## Hf3Ge2 (space group P4/mbm)
vdW-DF2 results
ΔEf: -0.43 eV per atom

## Cu2SnS3 (space group Cc)
rev-vdW-DF2 results
ΔEf: -0.37 eV per atom
observed: formation enthalpy -264 kJ/mol (from its formation enthalpy from sulphides)